DFT results

Re2P (space group Pnma, orthorhombic) by BLYP => K0 249 GPa [experiment: bulk modulus 304 GPa (powder)]
Pb5Ge3O11 (space group P3, trigonal) by DFT (LDA) => K0 42 GPa [experiment: bulk modulus 39.44 GPa (trigonal, single crystal, 298 K, Hill average of single-crystal constants, adiabatic, resonance)]
Tl (space group P63/mmc, hexagonal) by revPBE+D3 => K0 32 GPa [experiment: bulk modulus 35.4 GPa]
hP12-WB2 (space group P63/mmc, hexagonal) by SCAN => K0 341 GPa [experiment: bulk modulus 349 GPa (powder, ultrasonic)]
chalcopyrite ZnGeP2 (space group I-42d, tetragonal) by HSE06+D3 => K0 92 GPa [experiment: bulk modulus 79 GPa (energy-dispersive x-ray diffraction in a diamond anvil cell)]
CsCl-type TlBr by DFT-PBEsol => K0 27 GPa [experiment: bulk modulus 22.4 GPa (CsCl type, 300 K, adiabatic)]
hausmannite (Mn3O4) by rVV10 => K0 127 GPa [experiment: bulk modulus 137.4 GPa]
kagome-staircase V2Ni3O8 by r2SCANh => K0 148 GPa [experiment: bulk modulus 143 GPa (powder, high-pressure X-ray diffraction to 7.6 GPa)]
rock-salt EuTe (space group Fm-3m) by RPBE => K0 28 GPa [experiment: bulk modulus 40 GPa (298 K)]
rock-salt KI by AM05 => K0 10 GPa [experiment: bulk modulus 12.4 GPa (rock-salt)]
TaGa3Ca3Si2O14 (space group P321, trigonal) by r2SCAN+D3 => K0 116 GPa
Ce7Ni3 (space group P63mc) by PET-OMat, Reuss's bound at 300 K, on a structure that the potential relaxed and DFT didn't => K0 43 GPa [experiment: bulk modulus 24.6 GPa (at room temperature, by x-ray diffraction under pressure, on a powder)]
alpha-Ti3SiC2 by rev-vdW-DF2 => K0 189 GPa [experiment: bulk modulus 206 GPa (MAX phase)]
wolframite TaInO4 (space group P2/c, monoclinic) by PBE0 => K0 193 GPa [experiment: bulk modulus 179 GPa (wolframite)]
thenardite-type Cd2SiO4 by revTPSS => K0 121 GPa [experiment: bulk modulus 119.5 GPa (thenardite structure, high-pressure structure refinement)]
bertrandite Be4Si2O9H2 by r2SCAN0 => K0 79 GPa [experiment: bulk modulus 70 GPa (bertrandite, single crystal, isothermal, static compression)]